crystal & symmetry & system & functional & remark & result & measured \\
\hline
wurtzite AlN & P63mc & +1% biaxial strain in the (0001) plane & DFT-PBEsol & - & strain energy E_s 2.814 meV per atom; mean in-plane stress (negative in compression) 4.356 GPa & - \\
glaserite-type K₁.₅Na₀.₅SeO₄ & - & - & DFT-r2SCAN & - & V/N 15.8 Å3/atom & volume = 16.29 Å³/atom (diffraction) \\
NbSnC2 & P-4m2 & - & MACE-MPA-0 (machine-learned potential) & without LO-TO splitting & highest Γ-point phonon frequency 413 cm⁻¹ & - \\
orthorhombic GeTeO₄ & #65 & - & DFT-PBEsol & - & harmonic mean of the directional hole effective masses 0.552 m0; G_H 76.60 GPa; VRH Young's modulus 202.1 GPa & - \\